r2SCAN+rVV10 predicts that ordered BeTe0.8S0.2 in #4 has a modulus of rigidity of 47 GPa and a modulus of elasticity in tension of 114 GPa.
DFT (r2SCAN) gives Sc17Ti18N36 in #12 a modulus of rigidity of 186 GPa and a modulus of elasticity in tension of 446 GPa.
DFT (r2SCAN) predicts that NbMoGeAs3 in #8 has a modulus of rigidity of 99 GPa and a modulus of elasticity in tension of 240 GPa.
DFT (r2SCAN) predicts that dimagnesium silicide in #148 has a modulus of rigidity of 19 GPa and a modulus of elasticity in tension of 37 GPa. In experiments on Mg2Si (Fm-3m), the shear modulus is 47.6 GPa (single crystal, isotropic average of measured single-crystal elastic constants). In experiments on Mg2Si (antifluorite, Fm-3m), the Young's modulus is 120 GPa.
DFT (r2SCAN) gives HgBe3Br8 in Cc a modulus of rigidity of 1 GPa and a modulus of elasticity in tension of 2 GPa.
r2SCAN+rVV10 gives Y6Bi5Te7 in Pmm2 a modulus of rigidity of 25 GPa and a modulus of elasticity in tension of 67 GPa.
DFT (r2SCAN) predicts that Pd2CuZn2Al in #26 has a modulus of rigidity of 40 GPa and a modulus of elasticity in tension of 111 GPa.
DFT (r2SCAN) gives Na6NiSi2 in P-3m1 a modulus of rigidity of 8 GPa and a modulus of elasticity in tension of 20 GPa.
DFT (r2SCAN) predicts that La2Ge in I4/mmm has a modulus of rigidity of 28 GPa and a modulus of elasticity in tension of 71 GPa.
r2SCAN+rVV10 predicts that K2Hg2CdS4 in Pbcn has a modulus of rigidity of 14 GPa and a modulus of elasticity in tension of 37 GPa.
DFT (r2SCAN) predicts that CdAl4P4S in #82 has a modulus of rigidity of 41 GPa and a modulus of elasticity in tension of 106 GPa.
DFT (r2SCAN) gives Pd6ZrO8 in Fm-3m a modulus of rigidity of 38 GPa and a modulus of elasticity in tension of 106 GPa.
DFT (r2SCAN) predicts that MnInAlS4 in #82 has a modulus of rigidity of 20 GPa and a modulus of elasticity in tension of 52 GPa.
DFT (r2SCAN) gives Ti4O3N in #221 a modulus of rigidity of 111 GPa and a modulus of elasticity in tension of 287 GPa.
r2SCAN+rVV10 gives Co2Ge3Te3 in #148 a modulus of rigidity of 70 GPa and a modulus of elasticity in tension of 169 GPa.
DFT (r2SCAN) predicts that CaMnSiS4 in #23 has a modulus of rigidity of 17 GPa and a modulus of elasticity in tension of 43 GPa.
DFT (r2SCAN) predicts that ilmenite-type lithium metaniobate has a modulus of rigidity of 41 GPa and a modulus of elasticity in tension of 106 GPa. Measurements on LiNbO3 (R3c) find a shear modulus of 68 GPa and a Young's modulus of 170 GPa.
DFT (PBEsol) gives Ca3LaIr in P4/mmm a modulus of rigidity of 18 GPa and a modulus of elasticity in tension of 45 GPa.
DFT (r2SCAN) predicts that VWO4 in #12 has a modulus of rigidity of 118 GPa and a modulus of elasticity in tension of 306 GPa.
r2SCAN+U predicts that Mg2Cr3VO8 in #166 has a modulus of rigidity of 73 GPa and a modulus of elasticity in tension of 194 GPa.
DFT (r2SCAN) predicts that TaNbMo2C2N2 in #156 has a modulus of rigidity of 220 GPa and a modulus of elasticity in tension of 545 GPa.
DFT (r2SCAN) gives CaCdO2 in #123 a modulus of rigidity of 69 GPa and a modulus of elasticity in tension of 177 GPa.
DFT (r2SCAN) gives CuTaSe2 in #186 a modulus of rigidity of 51 GPa and a modulus of elasticity in tension of 132 GPa.
DFT (r2SCAN) predicts that Cs2Bi2V2WO12 in #15 has a modulus of rigidity of 17 GPa and a modulus of elasticity in tension of 45 GPa.